DFT (r2SCAN) run on CaBO₂(OH) (P2₁/c) finished: r2SCAN band gap before spin-orbit correction = 5.69 eV
DFT (r2SCAN) run on Ag₄TiSe₄ (I4̄2m) finished: r2SCAN band gap before spin-orbit correction = 1.30 eV
DFT (r2SCAN) run on CsK₂SbS₄ (I4̄2m) finished: r2SCAN band gap before spin-orbit correction = 2.80 eV
DFT (r2SCAN) run on K₃YBi₂Se₆ (C2/m) finished: r2SCAN band gap before spin-orbit correction = 2.22 eV
DFT (r2SCAN) run on NaAgCl₄ (P2₁/c) finished: r2SCAN band gap before spin-orbit correction = 1.01 eV
DFT (r2SCAN) run on YAcGeO₅ (C2/c) finished: r2SCAN band gap before spin-orbit correction = 3.94 eV
DFT (r2SCAN) run on PbAs₂O₄ (P2₁/c) finished: r2SCAN band gap before spin-orbit correction = 3.31 eV
DFT (r2SCAN) run on BaPt₂S₃ (P4₁2₁2) finished: r2SCAN band gap before spin-orbit correction = 1.25 eV
DFT (r2SCAN) run on Rb2SiOSe2 (C2/m) finished: r2SCAN band gap before spin-orbit correction = 3.34 eV
DFT (r2SCAN) run on LiAlS₃O₆Cl₄ (Pnma) finished: r2SCAN band gap before spin-orbit correction = 3.02 eV
DFT (r2SCAN) run on La₂Si₂O₇ (P2₁/c) finished: r2SCAN band gap before spin-orbit correction = 5.15 eV
DFT (r2SCAN) run on CeMgPN (R3̄m) finished: r2SCAN band gap before spin-orbit correction = 1.02 eV
DFT (r2SCAN) run on Bi₂SnSe₄ (R3̄m) finished: r2SCAN band gap before spin-orbit correction = 0.60 eV
DFT (r2SCAN) run on K3At2Cl (P-3m1) finished: r2SCAN band gap before spin-orbit correction = 3.66 eV
DFT (r2SCAN) run on MgS₂O₆F₂ (P3̄) finished: r2SCAN band gap before spin-orbit correction = 7.09 eV
DFT (r2SCAN) run on C₁₂H₁₅N₃O (P1̄) finished: r2SCAN band gap before spin-orbit correction = 3.48 eV
DFT (r2SCAN) run on Li2C2O2N8·4H2O (P-1) finished: r2SCAN band gap before spin-orbit correction = 3.50 eV
DFT (r2SCAN) run on Cs₂CaTe₂ (Ibam) finished: r2SCAN band gap before spin-orbit correction = 2.82 eV
DFT (r2SCAN) run on BaAg₂SiSe₄ (I222) finished: r2SCAN band gap before spin-orbit correction = 0.76 eV [experiment: BaAg2SiSe4 (tetragonal, I-42m): band gap = 1.83 eV]
DFT (r2SCAN) run on NaPb₂ICl₄ (C2/m) finished: r2SCAN band gap before spin-orbit correction = 3.10 eV
DFT (r2SCAN) run on Fr2PaOCl5 (I4mm) finished: r2SCAN band gap before spin-orbit correction = 3.65 eV
DFT (r2SCAN) run on Li₂Mg(SeO₃)₂ (P3̄) finished: r2SCAN band gap before spin-orbit correction = 4.37 eV
DFT (r2SCAN) run on SrTe₂O₅ (P2₁/c) finished: r2SCAN band gap before spin-orbit correction = 4.04 eV
DFT (r2SCAN) run on Tl₂AcSbTe₄ (P2/m) finished: r2SCAN band gap before spin-orbit correction = 0.31 eV
DFT (r2SCAN) run on C₂₄H₃₄N₂O₁₀ (P1̄) finished: r2SCAN band gap before spin-orbit correction = 3.10 eV
DFT (r2SCAN) run on SrTe3O8 (C2/c) finished: r2SCAN band gap before spin-orbit correction = 3.07 eV
DFT (r2SCAN) run on C₁₉H₁₂O₂S (P1̄) finished: r2SCAN band gap before spin-orbit correction = 1.43 eV
DFT (r2SCAN) run on BaSr₂SnSe₄ (Imma) finished: r2SCAN band gap before spin-orbit correction = 2.17 eV
DFT (r2SCAN) run on YbRe₂O₈ (P3̄m1) finished: r2SCAN band gap before spin-orbit correction = 0.24 eV
DFT (r2SCAN) run on KYSiSe₄ (P2₁) finished: r2SCAN band gap before spin-orbit correction = 2.62 eV
DFT (r2SCAN) run on NbICl₃ (Immm) finished: r2SCAN band gap before spin-orbit correction = 1.23 eV
DFT (r2SCAN) run on ZnV2O6 (P-31m) finished: r2SCAN band gap before spin-orbit correction = 1.76 eV [experiment: ZnV2O6 (C2/m): band gap = 2.09 eV (powder, diffuse reflectance)]